Calculated properties

cubic TaNbVMo (F-43m, cubic) was studied in r²SCAN, where its volume equals 16.5 Å³ per atom.
Within r²SCAN, Rh3S4 (Fd-3m) is found to have a unscreened plasma energy of free electrons of 1.33 eV, a lowest plasmon of 5.75 eV, a sunlight absorbed by an opaque piece of 49 %, a daylight through a 10 nm film of 26 % and a mean interband ε2 from 800 to 2500 nm of 16.
orthorhombic Sc4ZrN5 (Immm, orthorhombic) was studied in r²SCAN, where its absorption of a small sphere in water (400 to 700 nm) equals 4.1 μm²/μm³ and its absorption of a small sphere in water (700 to 1350 nm) equals 28 μm²/μm³.
tetragonal LaRhIrGa2 (P4/nmm, tetragonal) was studied in r²SCAN, where its reflectance (450 nm) equals 54 %, its reflectance (550 nm) equals 55 %, its reflectance (633 nm) equals 51 % and its reflectance (650 nm) equals 51 %.
tetragonal LaNiAuSn2 (P4/nmm, tetragonal) was studied in r²SCAN, where its quadrupole coupling size (Ni) equals 4.89 MHz and its highest NQR line (Ni) equals 2.45 MHz.
tetragonal NdCdCr2O8 (I-4m2, tetragonal) was studied in r²SCAN+U, where its volume equals 13.9 Å³ per atom.
tetragonal HfNi9Ga2 (P4/mmm, tetragonal) was studied in r²SCAN, where its electrons per atom (filled shells, Hf 5d) equals 3.3, its band centre from the Fermi level (filled shells, Hf 5d) equals -3.20 eV, its electrons per atom (filled shells, Ni 3d) equals 8.8, its band centre from the Fermi level (filled shells, Ni 3d) equals -1.97 eV, its electrons per atom (filled shells, Ga 4s) equals 1.3 and its band centre from the Fermi level (filled shells, Ga 4s) equals -7.43 eV.
cubic ScRhAuZn (F-43m, cubic) was studied in r²SCAN, where its colour CIELAB (L*) equals 71, its colour CIELAB (a*) equals 8, its colour CIELAB (b*) equals 0.00 and its colour CIELAB (C*) equals 8.
trigonal RbZnScCl6 (P-31c, trigonal) was studied in r²SCAN+rVV10, where its electrons per atom (filled shells, Rb 4p) equals 6.0, its band centre from the valence band top (filled shells, Rb 4p) equals -8.29 eV, its electrons per atom (filled shells, Zn 3d) equals 10, its band centre from the valence band top (filled shells, Zn 3d) equals -4.63 eV, its electrons per atom (filled shells, Sc 3d) equals 1.5 and its electrons per atom (filled shells, Cl 3p) equals 5.6.
Within r²SCAN+rVV10, rhombohedral CsErSe2 (R-3m, rhombohedral) is found to have a field gradient Vzz (Cs) of -16.0 ×10²¹ V/m², a field gradient's asymmetry (Cs) of 0.00, a quadrupole coupling size (Cs) of 1.33 MHz, a highest NQR line (Cs) of 0.284 MHz, a field gradient Vzz (Se) of -0.63 ×10²¹ V/m² and a field gradient's asymmetry (Se) of 0.00.
tetragonal LaNiBi2 (P4/nmm, tetragonal) was studied in r²SCAN+rVV10, where its field gradient Vzz (La) equals -3.08 ×10²¹ V/m², its field gradient's asymmetry (La) equals 0.00, its quadrupole coupling size (La) equals 15.4 MHz, its highest NQR line (La) equals 3.29 MHz, its field gradient Vzz (Ni) equals 0.80 ×10²¹ V/m² and its field gradient's asymmetry (Ni) equals 0.00.
C12H25NO5 (P1) was studied in r²SCAN+rVV10, where its volume equals 7.9 Å³ per atom. When it is measured, the volume is 8.26 Å³/atom (120 K, diffraction).
orthorhombic LaAlO3 (Imma, orthorhombic) was studied in r²SCAN shifted to the HSE06 gap, where its onset of direct absorption at 1 per μm equals 5.82 eV, its calculated onset above band gap equals 0.69 eV, its onset of direct absorption at 10 per μm equals 6.12 eV, its direct absorption at 589 nm equals 0.00 per μm and its efficiency of an ideal solar cell 0.5 μm thick by direct absorption equals 0.0 %.
Within r²SCAN+rVV10, monoclinic SrPdPtBi2 (P21/m, monoclinic) is found to have a shear modulus of 17.2 GPa, a Young's modulus of 48.1 GPa, a Poisson ratio of 0.40, a density of 10.7 g/cm³, a hydrostatic bulk modulus of 79.2 GPa and a universal anisotropy index of 0.46.
Within r²SCAN, MnPdS4 (Imma) is found to have a bulk modulus of 50 GPa.
Within r²SCAN + spin-orbit coupling, orthorhombic Ba2HfS4 (Pnma, orthorhombic) is found to have a valence spin splitting of 0.00 meV, a valence spin splitting coefficient α of 0.00 eV Å, a conduction spin splitting of 0.00 meV and a conduction spin splitting coefficient α of 0.00 eV Å.
HfNb5C6 (C2/m) was studied in r²SCAN, where its wavelength (dip in reflectance) equals 480 nm and its reflectance (dip in reflectance) equals 31 %.
Within r²SCAN, orthorhombic Pa2U2Se7 (Imm2, orthorhombic) is found to have a nearest neighbours (Pa–Se) of 2.87 Å and a nearest neighbours (U–Se) of 2.87 Å.
Within r²SCAN + spin-orbit coupling, monoclinic Ca(OH)Br (C2/m, monoclinic) is found to have a valence spin splitting of 0.00 meV, a valence spin splitting coefficient α of 0.00 eV Å, a conduction spin splitting of 0.00 meV and a conduction spin splitting coefficient α of 0.00 eV Å.
Within r²SCAN, hexagonal Sc4SiC2Sb (P-6m2, hexagonal) is found to have a width of hyperbolic range of 0.42 eV and a mean interband ε2 from 800 to 2500 nm of 14.
Within r²SCAN, monoclinic Ra3UO6 (P21/c, monoclinic) is found to have a formation energy of -3.17 eV per atom.
Zr2Ti3Ni2 (C2/m) was studied in r²SCAN, where its mean interband ε2 from 800 to 2500 nm equals 46.
Within r²SCAN+rVV10, monoclinic CsKNaI3 (P21/m, monoclinic) is found to have an electrons per atom (filled shells, Cs 5p) of 6.0, a band centre from the valence band top (filled shells, Cs 5p) of -7.21 eV, an electrons per atom (filled shells, K 3p) of 6.0, a band centre from the valence band top (filled shells, K 3p) of -12.65 eV, an electrons per atom (filled shells, I 5p) of 5.7 and a band centre from the valence band top (filled shells, I 5p) of -0.80 eV.
Within r²SCAN, hexagonal BaC8 (P6/mmm, hexagonal) is found to have a nearest neighbours (C–C) of 1.43 Å and a nearest neighbours (Ba–C) of 3.00 Å.
Within r²SCAN, Sc3As2 (P4/m) is found to have a volume of 20.7 Å³ per atom. Experiment gives Sc3As2 (Pnma) a volume of 20.49 Å³/atom (diffraction).
monoclinic Sc5Rh (C2/m, monoclinic) was studied in r²SCAN, where its mean Bader basin volume (Sc) equals 19.8 Å³ and its mean Bader basin volume (Rh) equals 34.1 Å³.
Zr6CN3 (R3) was studied in r²SCAN (remark: metallic, and in good metals electrons carry most of the heat), where its bulk over shear modulus equals 1.80, its longitudinal sound speed equals 7.15 km/s, its transverse sound speed equals 4.04 km/s, its mean sound speed equals 4.49 km/s, its Debye temperature equals 546 K and its minimum lattice thermal conductivity equals 1.4 W/(m K).
Ag3Cl2F (I4/mmm) was studied in r²SCAN, where its distance to the next valence band equals 0.01 eV.
tetragonal Ca2Ni3AgAs4 (P-4m2, tetragonal) was studied in r²SCAN, where its electrons per atom (filled shells, As 4p) equals 4.1 and its band centre from the Fermi level (filled shells, As 4p) equals -3.84 eV.
tetragonal Sc4Sb2N (I4/mmm, tetragonal) was studied in r²SCAN, where its formation energy equals -1.28 eV per atom.
Within r²SCAN, cubic OsCd2H6 (Fm-3m, cubic) is found to have a distance to the next valence band of 0.00 eV.
orthorhombic AgGa4Te7 (Pmn21, orthorhombic) was studied in r²SCAN+rVV10, where its mean Bader basin volume (Ag) equals 30.1 Å³, its mean Bader basin volume (Ga) equals 18.2 Å³ and its mean Bader basin volume (Te) equals 41.6 Å³.